Y3Ir8In [#160], 193Ir Mössbauer resonance
functional: r2SCAN
mean isomer shift δ with respect to metallic iridium: 0.84 mm/s

RuTe8Cl2 [#15]
functional: r2SCAN+rVV10
E_form: -0.29 eV per atom

TaV2Ir [P42/mmc]
functional: r2SCAN
Bader partial charge averaged over Ta sites: 0.78 e
Bader partial charge averaged over V sites: 0.80 e
Bader partial charge averaged over Ir sites: -2.38 e

AgCoTe2 [#166]
functional: r2SCAN+rVV10
plasma energy: 2.31 eV
RMS Fermi velocity: 3.52 ×10⁵ m/s
interconnect figure of merit ρλ: 35.0 ×10⁻¹⁶ Ω m²
minimum plasma frequency: 1.93 eV
maximum plasma frequency: 2.48 eV
ρλ along the most favorable axis: 30.8 ×10⁻¹⁶ Ω m²

cubic dicalcium germanide
functional: r2SCAN
atomic volume: 30.7 Å³/atom
experiment: Ca2Ge (P63mc): volume 31.39 Å³/atom (diffraction)

Cs3TlCe2Se6 [C2/m]
functional: r2SCAN+rVV10 shifted to the HSE06 gap
static refractive index n(0): 2.54
ε_∞: 6.48
n(589 nm): 3.03
long-wavelength Δn: 0.290
Δn at 589 nm: 0.348
E_onset (direct absorption, α = 1/μm): 1.39 eV

CoRuRh6 [#123]
functional: r2SCAN
nearest-neighbour bond length d(Co–Rh): 2.66 Å
minimum Rh–Rh interatomic distance: 2.67 Å
nearest-neighbour bond length d(Ru–Rh): 2.67 Å

NaAuSnTe2 [#13]
functional: r2SCAN+rVV10
atomic volume: 30.2 Å³/atom

Mg2PtGa [#194]
functional: r2SCAN
EFG V_zz (Mg): -0.69 ×10²¹ V/m²
Mg-site field-gradient asymmetry parameter: 0.00
magnitude of e²qQ/h at the Mg site: 3.30 MHz
highest zero-field quadrupole resonance frequency of the Mg nuclei: 0.989 MHz
EFG V_zz (Ga): 15.1 ×10²¹ V/m²
Ga-site field-gradient asymmetry parameter: 0.00

GdY2Rh2PdTl3 [#38]
functional: r2SCAN
E_form: -0.66 eV per atom

CrZrO4 [#13]
functional: r2SCAN+U
electron density-of-states effective mass: 4.5 m_0
effective conduction band density of states (300 K): 2.4e+20 cm^-3
separation between the lowest conduction band and the next one of the same spin: 0.20 eV
valence-band hole effective mass: 3.0 m_0
density of states effective mass of holes: 4.6 m_0
valence band effective density of states N_v at room temperature: 2.5e+20 cm^-3

LaPd2Al [#62]
functional: r2SCAN
bulk resistivity times mean free path along the axis where the product is largest: 27.6 ×10⁻¹⁶ Ω m²

MgPdZn3 [#11]
functional: r2SCAN
ε_2^inter(0.5 eV): 107
ε_2^inter(0.75 eV): 87
ε_2^inter(1 eV): 64
ε_2^inter(1.25 eV): 43
ε_2^inter(1.5 eV): 33
ε_2^inter(2 eV): 15

TiNi14Al [#123]
functional: r2SCAN
E_form: -0.19 eV per atom

Cs2PdSe8 [#142]
functional: r2SCAN+rVV10
ΔE(VB1–VB2): 0.00 eV

EuGeS3 [#2]
functional: r2SCAN+rVV10
m_e* at 8° from [1−10]: 1.0 m_0
m_e* at 16° from [110]: 1.9 m_0
electron effective mass along a direction 18° from the reciprocal axis c*: 4.7 m_0

LaYTe2 [R3m]
functional: r2SCAN+rVV10
number of electrons in occupied 5d states per La atom: 2.3
La 5d-band center vs. E_F (occupied states): -2.67 eV
number of electrons in occupied 4f states per La atom: 0.1
La 4f-band center vs. E_F (occupied states): -2.48 eV
number of electrons in occupied 4d states per Y atom: 2.1
number of electrons in occupied 5s states per Te atom: 1.6

monoclinic monocalcium gallate
functional: r2SCAN
shear modulus G: 40.8 GPa
modulus of elasticity in tension: 105 GPa
transverse contraction ratio: 0.29
density: 4.37 g/cm³
inverse volume compressibility: 82.6 GPa
A^U: 0.30

Zr2TaIr3 [#71]
functional: r2SCAN
ε_2^inter(0.5 eV): 34
ε_2^inter(0.75 eV): 27
ε_2^inter(1 eV): 26
ε_2^inter(1.25 eV): 21
ε_2^inter(1.5 eV): 19
ε_2^inter(2 eV): 22

Y5BiP6 [#12]
functional: r2SCAN shifted to the HSE06 gap
refractive index along c* at a wavelength of 589 nm: 4.53
b-axis refractive index at 589 nm: 4.50
refractive index n along [100] at λ = 589 nm: 4.54

antiperovskite Sc3SnC
functional: r2SCAN
scandium 3d density of states at the Fermi energy per eV per scandium atom: 0.78
tin 5s density of states at the Fermi energy per eV per tin atom: 0.001
tin 5p density of states at the Fermi energy per eV per tin atom: 0.010
carbon 2p density of states at the Fermi energy per eV per carbon atom: 0.030

RbClO2 [Cmcm]
functional: r2SCAN
electron density-of-states effective mass: 1.9 m_0
effective conduction band density of states (300 K): 6.3e+19 cm^-3
energy separation to the next conduction band: 0.00 eV
valence-band hole effective mass: 2.2 m_0
density of states effective mass of holes: 2.1 m_0
valence band effective density of states N_v at room temperature: 7.7e+19 cm^-3

americium disilicide (AmSi2) [#141]
functional: r2SCAN
average volume of americium atoms by Bader partitioning: 20.8 Å³
average volume of silicon atoms by Bader partitioning: 18.8 Å³

CaBeSiO4 [#8]
functional: r2SCAN shifted to the HSE06 gap
index of refraction at 589 nm for light polarized 3° from the c-axis: 1.63
b-axis refractive index at 589 nm: 1.64
589 nm index of refraction with vibration direction approximately normal to (100): 1.66

Na2Bi(AsO4)(CO3) [#11]
functional: r2SCAN shifted to the HSE06 gap
static refractive index n(0): 1.74
ε_∞: 3.01
n(589 nm): 1.77
long-wavelength Δn: 0.056
Δn at 589 nm: 0.058
Abbe no.: 30

Zr2Nb3W [#166]
functional: r2SCAN
reflectance at 450 nm: 64 %
reflectance at 550 nm: 63 %
reflectance at 633 nm: 61 %
reflectance at 650 nm: 60 %

C12H12N2O3S [#2]
functional: r2SCAN+rVV10
shear modulus G: 6.6 GPa
modulus of elasticity in tension: 17.1 GPa
transverse contraction ratio: 0.29
density: 1.54 g/cm³
inverse volume compressibility: 13.3 GPa
A^U: 1.0

Rb4TlCl5 [#87]
functional: HSE06
computed E_g^dir: 5.10 eV
computed band gap including spin-orbit coupling: 4.62 eV
computed min. direct gap (incl. SOC): 4.62 eV

Rb2Zn5As4 [#63]
functional: r2SCAN
E_above_hull: 4 meV atom⁻¹
cohesive energy (E_coh): 2.29 eV per atom
density: 5.45 g/cm³

C9H9N3O6RbS2V [#2]
functional: r2SCAN+rVV10
E_form: -0.49 eV per atom

Se3S2 [#9]
functional: r2SCAN+rVV10
electron density-of-states effective mass: 2.1 m_0
effective conduction band density of states (300 K): 7.4e+19 cm^-3
energy separation to the next conduction band: 0.35 eV
valence-band hole effective mass: 1.8 m_0
density of states effective mass of holes: 4.7 m_0
valence band effective density of states N_v at room temperature: 2.6e+20 cm^-3

RbH2ICl8 [#2]
functional: r2SCAN+rVV10
number of electrons in occupied 4p states per Rb atom: 6.0
occupied Rb 4p band center relative to the valence band maximum: -8.90 eV
number of electrons in occupied 1s states per H atom: 0.4
occupied H 1s band center relative to the valence band maximum: -5.11 eV
number of electrons in occupied 5p states per I atom: 3.3
number of electrons in occupied 3p states per Cl atom: 5.4